Calculated properties

With DFT (r2SCAN), we obtain for Ba<sub>2</sub>Sr<sub>3</sub>Ag<sub>2</sub> [C2/m, no. 12] an atomic volume of 44.3 Å³ per atom.
Calculations on SrPtAs [I4<sub>1</sub>md, no. 109] with DFT (r2SCAN) yield an atomic volume of 23.2 Å³ per atom.
Calculations on CePt<sub>2</sub>AlSi [P4/nmm, no. 129] with DFT (r2SCAN) yield an atomic volume of 18.4 Å³ per atom.
Calculations on Ba<sub>6</sub>AuP [P-31c, no. 163] with DFT (r2SCAN) yield an atomic volume of 53.3 Å³ per atom.
Calculations on Pb<sub>4</sub>HgSe<sub>5</sub> [I4/mmm, no. 139] with r2SCAN+rVV10 yield an atomic volume of 28.0 Å³ per atom.
Calculations on CsCoF4 [I4/mcm] with r2SCAN+U yield an atomic volume of 17.0 Å³ per atom. Measurements on CsCoF4 (I-4c2) find a volume of 16.69 Å³/atom (diffraction).
With r2SCAN+rVV10, we obtain for Fe<sub>2</sub>TaTe<sub>3</sub> [P2<sub>1</sub>/m, no. 11] an atomic volume of 23.9 Å³ per atom.
With DFT (r2SCAN), we obtain for MnCuAs [Pnma, no. 62] an atomic volume of 15.2 Å³ per atom.
Calculations on C<sub>7</sub>H<sub>6</sub>N<sub>4</sub>S<sub>3</sub> [P2<sub>1</sub>, no. 4] with r2SCAN+rVV10 yield an atomic volume of 11.2 Å³ per atom. Experiment gives it a volume of 11.49 Å³/atom (100 K, diffraction).
With r2SCAN+U, we obtain for Cs<sub>2</sub>NaMnO<sub>4</sub> [P2<sub>1</sub>/m, no. 11] an atomic volume of 19.1 Å³ per atom.
Calculations on ZnF2·4H2O [Pca21] with r2SCAN+rVV10 yield an atomic volume of 8.0 Å³ per atom. As measured, ZnF2·4H2O (Pca21) has a volume of 8.39 Å³/atom (diffraction).
Calculations on Co<sub>2</sub>ZnC [R-3m, no. 166] with DFT (r2SCAN) yield an atomic volume of 10.2 Å³ per atom.
With DFT (r2SCAN), we obtain for ScZr<sub>2</sub>Cu<sub>3</sub> [P4/mmm, no. 123] an atomic volume of 17.2 Å³ per atom.
With DFT (r2SCAN), we obtain for LaAu2InSn [P4/nmm] an atomic volume of 24.2 Å³ per atom.
Calculations on CoRh<sub>3</sub>Pt [Cmcm, no. 63] with DFT (r2SCAN) yield an atomic volume of 13.6 Å³ per atom.
With r2SCAN+rVV10, we obtain for PbGaBrCl<sub>2</sub> [P2<sub>1</sub>/m, no. 11] an atomic volume of 32.5 Å³ per atom.
With DFT (r2SCAN), we obtain for Zr6AgC4 [Cmcm] an atomic volume of 15.5 Å³ per atom.
Calculations on Y<sub>3</sub>Se<sub>2</sub>S<sub>2</sub> [C2/m, no. 12] with r2SCAN+rVV10 yield an atomic volume of 25.8 Å³ per atom.
With DFT (r2SCAN), we obtain for Ca<sub>2</sub>LaGaN [P4/mmm, no. 123] an atomic volume of 23.8 Å³ per atom.
Calculations on Ba<sub>3</sub>Ag<sub>4</sub>Ge<sub>2</sub> [C2/m, no. 12] with DFT (r2SCAN) yield an atomic volume of 29.4 Å³ per atom.
Calculations on TlFeNpO6 [P-31c] with DFT (r2SCAN) yield an atomic volume of 13.0 Å³ per atom.
Calculations on Li<sub>2</sub>MnV(P<sub>2</sub>O<sub>7</sub>)<sub>2</sub> [P1, no. 1] with r2SCAN+U yield an atomic volume of 11.8 Å³ per atom.
With DFT (r2SCAN), we obtain for Pt<sub>6</sub>CuAl [P4/mmm, no. 123] an atomic volume of 14.6 Å³ per atom.
With DFT (r2SCAN), we obtain for YCo<sub>2</sub>NiGa<sub>4</sub> [R-3m, no. 166] an atomic volume of 15.1 Å³ per atom.
Calculations on K<sub>2</sub>PdBr<sub>2</sub>Cl<sub>4</sub> [I4/mmm, no. 139] with r2SCAN+rVV10 yield an atomic volume of 26.4 Å³ per atom.
Calculations on Sc3Al5O12 [Ia-3d] with DFT (r2SCAN) yield an atomic volume of 9.9 Å³ per atom.
Calculations on Ba<sub>3</sub>Au<sub>3</sub>Sn [C2/m, no. 12] with DFT (r2SCAN) yield an atomic volume of 32.5 Å³ per atom.
Calculations on Zr3CS3 [P21/m] with DFT (r2SCAN) yield an atomic volume of 18.3 Å³ per atom.
Calculations on Na<sub>2</sub>CaSnAs<sub>2</sub> [Pmc2<sub>1</sub>, no. 26] with r2SCAN+rVV10 yield an atomic volume of 25.1 Å³ per atom.
Calculations on KLiInF<sub>5</sub> [C2/c, no. 15] with DFT (r2SCAN) yield an atomic volume of 15.5 Å³ per atom.
With r2SCAN+rVV10, we obtain for Rb<sub>2</sub>MgZnP<sub>2</sub> [Ibam, no. 72] an atomic volume of 24.9 Å³ per atom.
Calculations on DyY<sub>3</sub>V<sub>4</sub>O<sub>16</sub> [C222, no. 21] with DFT (r2SCAN) yield an atomic volume of 13.3 Å³ per atom.